Computed values

monoclinic HfNiZn11 (C2/m) was studied in DFT-r2SCAN, where its unscreened free-carrier plasma energy ħω_p equals 4.91 eV, its minimum Drude plasma frequency over polarization directions equals 4.38 eV, its energy of the lowest-lying plasmon equals 13.16 eV, its solar energy absorption of an opaque layer equals 37 %, its daylight transmittance of a 10 nm film equals 21 % and its hyperbolic bandwidth equals 0.00 eV.
monoclinic HfZr4Ru (C2/m) was studied in DFT-r2SCAN, where its 5d orbital population per Hf atom (occupied states) equals 2.9, its occupied Hf 5d band center relative to the Fermi level equals -1.67 eV, its 4d orbital population per Zr atom (occupied states) equals 3.1, its occupied Zr 4d band center relative to the Fermi level equals -1.77 eV, its 4d orbital population per Ru atom (occupied states) equals 7.4 and its occupied Ru 4d band center relative to the Fermi level equals -2.56 eV.
B2 TbMg was studied in DFT-r2SCAN, where its atomic volume equals 27 Å^3/atom. As measured, TbMg (Pm-3m) has a volume of 27.35 Å³/atom (diffraction).
Within r²SCAN shifted to the HSE06 gap, orthorhombic BaYb2O4 (Pnma) is found to have a long-wavelength refractive index of 1.86, an electronic part of the relative permittivity (εel) of 3.48, a real part of the complex refractive index at 589 nm of 1.89, a Δn(λ → ∞) of 0.029, a birefringence value (Δn) at λ = 589 nm of 0.030 and a νd of 56.
rhombohedral MgHf3Zr4N8 (R-3m) was studied in DFT-r2SCAN, where its Fermi-level density of states g(EF) in the presence of SOC equals 0.27 per eV per atom and its cohesive energy including spin-orbit coupling equals 6.88 eV/atom.
Within DFT-r2SCAN, Y2Pd2Zn3 (C2/m) is found to have a reflectivity for light of wavelength 450 nm of 51 %, a reflectivity for light of wavelength 550 nm of 60 %, a reflectivity for light of wavelength 633 nm of 63 % and a reflectivity for light of wavelength 650 nm of 63 %.
monoclinic InHF (C2/m) was studied in r²SCAN+rVV10, where its 5s orbital population per In atom (occupied states) equals 1.4, its occupied In 5s band center relative to the Fermi level equals -4.40 eV, its 5p orbital population per In atom (occupied states) equals 1.0, its occupied In 5p band center relative to the Fermi level equals -4.50 eV, its 1s orbital population per H atom (occupied states) equals 1.0 and its occupied H 1s band center relative to the Fermi level equals -7.54 eV.
Within r²SCAN+rVV10 shifted to the HSE06 gap, beta-Al2Te3 (P21/c) is found to have a long-wavelength refractive index of 2.60, an electronic part of the relative permittivity (εel) of 6.78, a real part of the complex refractive index at 589 nm of 2.84, a Δn(λ → ∞) of 0.077, a birefringence value (Δn) at λ = 589 nm of 0.161 and a threshold energy for direct absorption of 1 per micrometer of 2.78 eV.
Within r²SCAN+rVV10, C12H16Cl2O3S (P-1) is found to have an electron density-of-states effective mass of 2.8 m_0, an effective DOS Nc (T = 300 K) of 1.1e+20 cm^-3, an energy separation to the next conduction band of 0.29 eV, an effective mass of holes of 16 m_0, a hole density-of-states effective mass of 9.2 m_0 and a Nv at 300 K of 7e+20 cm^-3.
Within DFT-r2SCAN, trigonal Ti4Al2ON (P-3m1) is found to have an orbital-resolved DOS at EF for Ti 3d (eV⁻¹ per Ti atom) of 1.05, an orbital-resolved DOS at EF for Al 3p (eV⁻¹ per Al atom) of 0.12, an orbital-resolved DOS at EF for O 2p (eV⁻¹ per O atom) of 0.18 and an orbital-resolved DOS at EF for N 2p (eV⁻¹ per N atom) of 0.044.
Within DFT-r2SCAN, rhombohedral Cu2SF (R-3m) is found to have a plasma energy of 3.29 eV, a vF,rms of 3.32 ×10⁵ m/s, a ρλ of 15.9 ×10⁻¹⁶ Ω m², a lowest free-carrier plasma energy of 2.32 eV, a maximum plasma energy ħω_p of 3.68 eV and an electrical resistivity times electron mean free path (ρ·λ) for transport along the best axis of 13.1 ×10⁻¹⁶ Ω m².
Within DFT-r2SCAN, orthorhombic Ba2PdGa3 (Fmmm) is found to have a plasma energy of 3.55 eV, a vF,rms of 4.77 ×10⁵ m/s, a ρλ of 21.4 ×10⁻¹⁶ Ω m², a lowest free-carrier plasma energy of 1.69 eV, a maximum plasma energy ħω_p of 4.26 eV and an electrical resistivity times electron mean free path (ρ·λ) for transport along the best axis of 16.2 ×10⁻¹⁶ Ω m².
Within DFT-r2SCAN, orthorhombic YIrSb (Pnma) is found to have an elastic stiffness C11 of 189 GPa, an elastic stiffness C12 of 76.7 GPa, an elastic stiffness C13 of 83.4 GPa, an elastic stiffness C22 of 219 GPa, an elastic stiffness C23 of 150 GPa and an elastic stiffness C33 of 215 GPa.
Within DFT-r2SCAN, BaAu11Ge (C2/m) is found to have a ⟨q_Bader⟩(Ba) of 1.41 e, a ⟨q_Bader⟩(Au) of -0.18 e and a ⟨q_Bader⟩(Ge) of 0.55 e.
Within DFT-r2SCAN, hexagonal Ho3CuSiS7 (P6_3) is found to have a principal component of the electric field gradient at the copper site of 9.34 ×10²¹ V/m², a Cu quadrupolar asymmetry parameter ηQ of 0.00, a size of the Cu NMR quadrupolar coupling CQ of 49.7 MHz, a position of the highest-frequency peak in the copper NQR spectrum of 24.8 MHz, a principal component of the electric field gradient at the silicon site of -0.90 ×10²¹ V/m² and a Si quadrupolar asymmetry parameter ηQ of 0.00.
Within DFT-r2SCAN, SrCuSn (P-6m2) is found to have a plasma energy of 4.59 eV, a vF,rms of 7.13 ×10⁵ m/s, a ρλ of 17.3 ×10⁻¹⁶ Ω m², a lowest free-carrier plasma energy of 4.17 eV, a maximum plasma energy ħω_p of 5.33 eV and an electrical resistivity times electron mean free path (ρ·λ) for transport along the best axis of 12.4 ×10⁻¹⁶ Ω m².
HfZrAuZn (Amm2) was studied in DFT-r2SCAN, where its hyperbolic bandwidth equals 0.00 eV and its mean ε2 over 800–2500 nm (interband only, no Drude term) equals 35.
Within DFT-r2SCAN, filled skutterudite CaRu4As12 is found to have an elastic stiffness C11 of 236 GPa, an elastic stiffness C12 of 81.7 GPa and an elastic stiffness C44 of 70.6 GPa.
La2RhPd3P4 (P-4m2) was studied in DFT-r2SCAN, where its DOS at the Fermi level equals 0.41 per eV per atom.
Within DFT-r2SCAN, tetragonal Na2CaV4O12 (P4/nbm) is found to have a K0 of 49 GPa.
Within DFT-r2SCAN, orthorhombic Mg2Ir2Ge (Immm) is found to have an unscreened free-carrier plasma energy ħω_p of 5.49 eV, a minimum Drude plasma frequency over polarization directions of 4.13 eV, an energy of the lowest-lying plasmon of 18.66 eV, a localized surface plasmon resonance quality factor −ε1/ε2 at 633 nm of 0.14, a solar energy absorption of an opaque layer of 45 % and a daylight transmittance of a 10 nm film of 36 %.
Within DFT-r2SCAN, Na3MnPu3S8 (R-3m) is found to have a magnitude of the Mn spin magnetic moment with spin-orbit coupling of 4.00 μB, a magnitude of the Pu spin magnetic moment with spin-orbit coupling of 4.29 μB and a net spin magnetic moment including spin–orbit interaction of 17.55 μB per formula unit.
Within DFT-r2SCAN, orthorhombic La2Cu2Ag (Cmmm) is found to have a 4d orbital population per Ag atom (occupied states) of 9.8 and an occupied Ag 4d band center relative to the Fermi level of -5.02 eV.
Within DFT-r2SCAN, Ti2N2F (I4/mmm) is found to have a 3d orbital population per Ti atom (occupied states) of 2.2, an occupied Ti 3d band center relative to the Fermi level of -4.43 eV, a 2p orbital population per N atom (occupied states) of 4.1, an occupied N 2p band center relative to the Fermi level of -4.66 eV, a 2p orbital population per F atom (occupied states) of 5.6 and an occupied F 2p band center relative to the Fermi level of -6.72 eV.
Within DFT-r2SCAN, tetragonal MoCrIr6 (P4/mmm) is found to have a plasma energy of 6.00 eV, a vF,rms of 5.88 ×10⁵ m/s, a ρλ of 8.68 ×10⁻¹⁶ Ω m², a lowest free-carrier plasma energy of 5.94 eV, a maximum plasma energy ħω_p of 6.04 eV and an electrical resistivity times electron mean free path (ρ·λ) for transport along the best axis of 8.58 ×10⁻¹⁶ Ω m².
tetragonal Hf2ZrNi4Bi4 (I-42m) was studied in DFT-r2SCAN, where its avg. Bader vol. (Hf) equals 15.3 Å³, its avg. Bader vol. (Zr) equals 15.4 Å³, its avg. Bader vol. (Ni) equals 17.0 Å³ and its avg. Bader vol. (Bi) equals 29.8 Å³.
Bi4TaO8Cl (P4/mmm) was studied in DFT-r2SCAN, where its valence-band separation Ev1 − Ev2 equals 0.34 eV.
Within r²SCAN+rVV10, gamma-NaAsSe2 is found to have an elastic stiffness C11 of 57.7 GPa, an elastic stiffness C12 of 7.4 GPa, an elastic stiffness C13 of 6.4 GPa, an elastic stiffness C22 of 45.4 GPa, an elastic stiffness C23 of 7.8 GPa and an elastic stiffness C33 of 46.0 GPa.
Within r²SCAN shifted to the HSE06 gap, Ba4HfN4 (P-1) is found to have a theoretical excess of the optical onset over the energy gap of 0.25 eV, a threshold energy for direct absorption of 10 per micrometer of 2.79 eV, a direct absorption coefficient at 589 nm of 1.0 per μm and a theoretical maximum power conversion efficiency of a 0.5 μm thick solar cell from direct absorption of 21.1 %.
orthorhombic Mg4In3 (Immm) was studied in DFT-r2SCAN, where its ⟨q_Bader⟩(Mg) equals 1.34 e and its ⟨q_Bader⟩(In) equals -1.78 e.
HfTaCN (R3m) was studied in DFT-r2SCAN, where its size of the Ta NMR quadrupolar coupling CQ equals 138 MHz, its position of the highest-frequency peak in the tantalum NQR spectrum equals 29.6 MHz, its principal component of the electric field gradient at the carbon site equals 0.19 ×10²¹ V/m², its C quadrupolar asymmetry parameter ηQ equals 0.00, its principal component of the electric field gradient at the nitrogen site equals -0.49 ×10²¹ V/m² and its N quadrupolar asymmetry parameter ηQ equals 0.00.
Within DFT-r2SCAN, tetragonal Y2MgIr3Ga4 (P-4m2) is found to have an atomic volume of 18 Å^3/atom.